DFT results

PBE+D3(BJ) gives a two-dimensional structure of 3R-MoS2 (thickness of 4 layers) (remark: doubtful) an ionisation energy of 5.30 eV. Measurements on MoS2 (2H monolayer, P63/mmc) find an ionisation energy of 6.02 eV (monolayer, UPS).
PBE predicts that a (110) slab of zinc blende AlP (F-43m, No. 216) (17.4-Å-thick slab) has an ionisation energy of 5.71 eV.
HSE06@PBE gives the (010) surface of HfZrO4 (P21/m) (3.6 Å film) an ionisation energy of 7.39 eV.
HSE06@PBE predicts that a sheet of Sb2Te3 (Pnma) (1 layer) has an ionisation energy of 5.03 eV.